DFT results

crystal; symmetry; system; method; volume per atom [A^3/atom]; expt.
Al2 Ti1; I4_1/amd; (001) biaxial strain, ε = +2%; r²SCAN; 16; unstrained Al2 Ti1 (Cmmm): volume 16.09 Å³/atom (diffraction)
Ca1 O6 P1 Pd1; P312; -; PBEsol; 11; -
Ga1 In5 Sb6; C222; (010) biaxial strain, ε = +1%; rMS-RPBEl; 35; -
K1 Nb1 S3; Amm2; -1.2% strain applied along the [001] axis; PBEsol; 23; -
Dy1 Li3; Fm-3m; -; PBEsol; 24; -
Co2 Mo1 Si3 Ti3; Amm2; (001) biaxial strain, ε = -1%; PBEsol; 13; -
B2 Ir2 Sr1; Fddd; -; r²SCAN; 15; volume 15.19 Å³/atom (diffraction)
Cd5 Mg2 S5 Se2; R3m; -; PET-OMAD-S (machine-learned potential); 20; -
C7H13Cl2N; P2_12_12_1; -; PBEsol+D3; 9; volume 9.96 Å³/atom (293 K, diffraction)
GeCPb6; Cmm2; -; PET-MAD-S 1.6 (machine-learned potential); 35; -
AgSbSe; Pnma; -1.6% uniaxial strain along [001]; PBEsol; 28; -
Mo1 V11; Immm; +0.75% strain applied along the [010] axis; SevenNet-l3i5 (machine-learned potential); 14; -
Mn1 Te4 Ti1; C2/m; pressure: 8 GPa; rev-vdW-DF2; 22; -
Al3 Hf1 Ni1 Pt2 Zr2; Amm2; -; r²SCAN; 17; -
Cu2 Sn4 V1 Zr1; P4mm; -; r²SCAN; 19; -
C2H4P4; Cc; -; HSE06+D3; 18; -